DFT results

With Stillinger-Weber (force field), we obtain for trigonal ordered CdS0.5Te0.5 (P3m1) (P3m1 configuration, 25% heteroatomic pairs) a volume of 29.1 Å³ per atom.
Calculations on trigonal NbO6Zr2 (P-3m1) (under biaxial strain of +0.5% in the (11-20) plane) with PBE yield a volume of 11.0 Å³ per atom.
With EAM (force field), we obtain for D022 tantalum trialuminide a volume of 16.8 Å³ per atom. Experimentally, it has a volume of 15.75 Å³/atom (293 K, diffraction).
Calculations on wurtzite magnesium oxide (uniaxial strain ε = +0.8% along [0001]) with PBEsol yield a volume of 11.9 Å³ per atom. When unstrained MgO (Fm-3m) is measured, the volume is 9.35 Å³/atom (300 K, diffraction).
With PBE, we obtain for hexagonal CuK5S3 (P-62m) a volume of 32.8 Å³ per atom.
Calculations on tetragonal HgK2O2 (I4/mmm) with MACE-MPA-0 (machine-learned potential) yield a volume of 22.7 Å³ per atom. Experimentally, it has a volume of 21.47 Å³/atom (diffraction).
With PBE, we obtain for rhombohedral Co9TiV2 (R3m) a volume of 11.0 Å³ per atom.
With optB88-vdW, we obtain for B2 AgSc a volume of 19.9 Å³ per atom. Measurements on it find a volume of 19.86 Å³/atom (diffraction).
Calculations on rhombohedral Cl2CuLi (R-3m) (pressurized to 3 GPa) with r²SCAN+D3(BJ) yield a volume of 15.4 Å³ per atom.
With PBE, we obtain for trigonal CdHgSTe (P3m1) (uniaxial strain ε = +0.5% along [0001]) a volume of 31.4 Å³ per atom.
Calculations on Hf3ZrO8 (Cmmm) (at 5 GPa) with MACE-MPA-0 (machine-learned potential) yield a volume of 10.8 Å³ per atom.
With PBE, we obtain for orthorhombic Al6Co4Fe2Tm (Immm) a volume of 13.6 Å³ per atom.
With GFN1-xTB (tight binding), we obtain for 2H-tungsten diselenide (under biaxial strain of +4.5% in the (0001) plane) a volume of 20.3 Å³ per atom. When unstrained WSe2 (P63/mmc) is measured, the volume is 20.15 Å³/atom (diffraction).
With MACE-MPA-0 (machine-learned potential), we obtain for NaBiTi2O6 (R3) a volume of 12.1 Å³ per atom.
With PBEsol, we obtain for orthorhombic Cd3Pt3Sn2 (Pmm2) a volume of 19.2 Å³ per atom.
With PBE, we obtain for tetragonal AlBi2FeO6 (P4/mmm) a volume of 11.1 Å³ per atom.
With WC, we obtain for tetragonal AgNaO (I4/mmm) (initially I-4m2) a volume of 17.1 Å³ per atom. Measurements on AgNaO (I4/mmm) find a volume of 17.43 Å³/atom (diffraction).
With LDA, we obtain for monoclinic PbSSnTe (C2/m) a volume of 27.3 Å³ per atom.
With MACE-MPA-0 (machine-learned potential), we obtain for cubic ordered GaP0.5As0.5 (F-43m) a volume of 22.2 Å³ per atom.
Calculations on orthorhombic NbO8Ti2V (Immm) (under biaxial strain of -1.6% in the (010) plane) with PBEsol yield a volume of 10.3 Å³ per atom.
Calculations on rock-salt lead telluride (Fm-3m) (under biaxial strain of +2.4% in the (111) plane) with PBEsol yield a volume of 33.9 Å³ per atom. Experiment gives unstrained PbTe (Fm-3m) a volume of 33.61 Å³/atom (298 K, diffraction).
Calculations on Ti2WAl5 (Pmm2) with PET-OMat-S (machine-learned potential) yield a volume of 15.7 Å³ per atom.
Calculations on ferroelectric lithium tantalate (R3c) (under biaxial strain of -2.4% in the (0001) plane) with PET-OMat-S (machine-learned potential) yield a volume of 10.5 Å³ per atom. Experimentally, unstrained LiTaO3 (R3c) has a volume of 10.57 Å³/atom (293 K, diffraction).
With rev-vdW-DF2, we obtain for W4PCl (P4mm) a volume of 17.2 Å³ per atom.
With LDA, we obtain for cubic AlGe2O6Ta (Fm-3m) (pressurized to 2 GPa) a volume of 10.9 Å³ per atom.
Calculations on rhombohedral Cu3Pd3Sn2 (R-3m) with PW91 yield a volume of 15.6 Å³ per atom.
With PET-OMAD-S (machine-learned potential), we obtain for monoclinic Al2InNi (P2/m) (under biaxial strain of +2.4% in the (001) plane) a volume of 16.8 Å³ per atom.
Calculations on NbMoReWS8 (Pmm2) (+2% biaxial strain in the (010) plane) with r²SCAN+D3(BJ) yield a volume of 18.6 Å³ per atom.
Calculations on γ-CuBr (F-43m) with PBE+U yield a volume of 25.3 Å³ per atom. In the lab, it shows a volume of 23.09 Å³/atom (diffraction).
With PBE, we obtain for orthorhombic AlBi2In3Sb2 (Fmm2) a volume of 29.7 Å³ per atom.
With LDA, we obtain for rhombohedral MgO6Sn2Zn (R3) a volume of 11.1 Å³ per atom.
With PBE, we obtain for monoclinic O6SnSr2Zr (C2/m) a volume of 13.9 Å³ per atom.